Calculations on rhombohedral ordered Sn2.5Ge0.5C2 in R3m, #160 (at 5 GPa) with MACE-MPA-0 (machine-learned potential) yield a volume of 18 Å³/atom.
Calculations on cubic Mg2AlTaO6 in Fm-3m, #225 with HSE06@PBE yield a computed band gap of 3.2 eV.
With PBEsol, we obtain for hexagonal ordered Ge1.5Si1.5N4 in P-6, #174 (+1.5% biaxial strain in the (0001) plane, other dimensions held) an electron effective mass of 0.34 m_e.
Calculations on tetragonal YGaN2 in P-4m2, #115 (+1.5% uniaxial strain along [001]) with PBE yield a volume of 15 Å³/atom.
Calculations on monoclinic Sn3HfO8 in C2/m, #12 with PBE yield a mean distance from the Hf site to its 6 nearest neighbours of 2.092 Å.
Calculations on Rb2SnI6 in Fm-3m with PET-MAD-S 1.6 (machine-learned potential) yield a volume of 43 Å³/atom. As measured, Rb2SnI6 (Fm-3m) has a volume of 43.36 Å³/atom (diffraction).
With HSE06@PBE, we obtain for rhombohedral CsGeCl3 in R3m (-0.75% uniaxial strain along [1-100]) a computed smallest direct gap of 2.755 eV.
Calculations on orthorhombic ordered In0.5Al0.5P0.25As0.75 in Pmm2, #25 with MACE-MPA-0+D3(BJ) (machine-learned potential) yield a bulk modulus of 74 GPa.
With PBEsol, we obtain for rhombohedral CdCrSeTe in R3m, #160 a magnetic moment of 1.0 μB/atom.
Calculations on Hf2Ti2CN3 in Cm (+1.6% biaxial strain in the (001) plane) with PET-MAD-S 1.6 (machine-learned potential) yield an energy relative to the unstrained cell of 8.757 meV/atom and a mean in-plane stress, positive in tension of 7.800 GPa.
With vdW-DF-C09, we obtain for monoclinic TiTaSi4 in P2_1/m, #11 (P21/m order with 67% unlike pairs) a density of states within about 0.4 eV of the Fermi level of 0.396 states/eV per atom.
With EAM (force field), we obtain for rhombohedral Pt3PdFe3 in R3, #146 a volume of 13 Å³/atom.
Calculations on trigonal ordered MoS1.5Se0.5 in P3m1, #156 (+3.6% shear strain between [11-20] and [0001]) with PBE+D3(BJ) yield a computed band gap of 0.7 eV. Measurements on MoS1.5Se0.5 (alloy, P63/mmc) find an optical gap of 1.79 eV (1 layer, photoluminescence).
With PBE, we obtain for monoclinic Ti4HCl in P2/m, #10 a formation energy of -0.3 eV/atom.
Calculations on cubic HfIr2 in Fd-3m, #227 with PET-OMat-S (machine-learned potential) yield a formation energy of -0.7 eV/atom.
Calculations on TaVO5 in P21/m (-2% uniaxial strain along [100]) with r²SCAN (remark: doubtful) yield an electron effective mass of 4.00 m_e.
Calculations on Cu4SnP4 in P-43m with PET-MAD-S 1.6 (machine-learned potential) yield a bulk modulus of 88 GPa.
With r²SCAN, we obtain for In3GaP2As2 in Cm (remark: doubtful: it includes the strain energy of another functional's geometry) a formation energy of -0.4 eV/atom.
With PBE, we obtain for trigonal ordered Ga0.125Al0.875N in P3m1, #156 a lattice constant a of 3.139 Å, a lattice constant c of 20.19 Å, a density of 3.571 g/cm³, a mean distance to the nearest neighbour of 1.909 Å, a shortest distance from Ga to its first shell of neighbours of 1.936 Å and a longest distance from Ga to its first shell of neighbours of 1.990 Å.
With r²SCAN, we obtain for monoclinic Ru4PdNi3Si4 in Pm, #6 (-0.5% uniaxial strain along [010]) a lattice constant a of 5.247 Å, a lattice constant b of 3.911 Å, a lattice constant c of 7.259 Å, a density of 8.938 g/cm³, a mean distance to the nearest neighbour of 2.362 Å and a shortest distance from Ru to its first shell of neighbours of 2.323 Å.
Calculations on cubic manganese aluminum in Pm-3m, #221 with vdW-DF-cx yield a density of states within about 0.2 eV of the Fermi level of 1.034 states/eV per atom, a mean Fermi velocity of 2.637 10⁵ m/s, a spin polarisation near the Fermi level of -82.68 % and a largest spin moment on one atom of 1.805 μB. When MnAl (τ, P4/mmm) is measured, the ordered moment is 1.94 μB (for Mn).
With PBE, we obtain for gallium nitride an elastic constant C33 of 353.4 GPa, an elastic constant C44 of 89.24 GPa, a Poisson's ratio (Hill average) of 0.246, a Vickers hardness (empirical estimate) of 15.77 GPa, a longitudinal speed of sound in a polycrystal of 7.239 km/s and a transverse speed of sound in a polycrystal of 4.204 km/s. As measured, GaN (P63mc) has a C33 of 398 GPa (wurtzite, single crystal, bulk), a C44 of 105 GPa (single crystal, 300 K), a Poisson's ratio of 0.18 (single crystal, 298 K), a microindentation hardness of 12 GPa (300 K), a longitudinal speed of sound of 8 km/s (wurtzite) and a transverse speed of sound of 4.444 km/s (single crystal, average of measured single-crystal elastic constants).
With PBEsol, we obtain for monoclinic indium disilicate in C2/m, #12 (+2% biaxial strain in the (001) plane, other dimensions held) (remark: doubtful) a hole mass (harmonic mean over directions) of 5.715 m_e.
Calculations on high quartz (silica) (+2% biaxial strain in the (10-10) plane) with r²SCAN yield a volume of 14 Å³/atom. In the lab, unstrained SiO2 (P6222) shows a volume of 13.23 Å³/atom (diffraction).
With PBEsol, we obtain for CeGa2 in P6/mmm (remark: doubtful) a density of states within about 0.2 eV of the Fermi level of 1.947 states/eV per atom and a spin polarisation near the Fermi level of 60.20 %.
With PBE+D3(BJ), we obtain for rhombohedral zinc chloride in R-3m, #166 a shear modulus (Hill average) of 12.18 GPa, a Young's modulus (Hill average) of 31.54 GPa, an elastic constant C11 of 76.97 GPa, an elastic constant C12 of 30.62 GPa and an elastic constant C13 of 8.37 GPa.
Calculations on MnPtPdNi in Pmmm with LAK yield a magnetic moment of 1.3 μB/atom.
With GW (G₀W₀@PBE), we obtain for CsCl-type cesium bromide a computed smallest direct gap of 6.771 eV. In experiments on CsBr (Pm-3m), the band gap is 7.3 eV.
Calculations on MoCoSiGe in Pmm2 (on the lattice of MoRuSiGe) with PBEsol yield a density of states within about 0.4 eV of the Fermi level of 0.803 states/eV per atom, a spin polarisation near the Fermi level of -2.04 % and a largest spin moment on one atom of 0.309 μB.
With r²SCAN, we obtain for a sheet of WTe2 (-0.8% uniaxial strain in its plane, at right angles to a shortest lattice vector) a computed band gap of 1.4 eV.
Calculations on tetragonal LaOCl in P4/nmm (-3% biaxial strain in the (001) plane) with PBE yield a lattice constant a of 4.006 Å, a lattice constant c of 7.305 Å, a density of 5.394 g/cm³, a mean distance to the nearest neighbour of 2.633 Å, a shortest distance from O to its first shell of neighbours of 2.369 Å and a longest distance from O to its first shell of neighbours of 2.369 Å. As measured, unstrained LaOCl (P4/nmm) has a = 4.107, c = 6.865 Å (powder X-ray diffraction). As measured, unstrained LaOCl (P4/nmm) has a density of 5.41 g/cm³.
With rev-vdW-DF2, we obtain for orthorhombic ordered Sn0.5Ge0.5Te2 in Cmc2_1, #36 a computed band gap of 0.0 eV.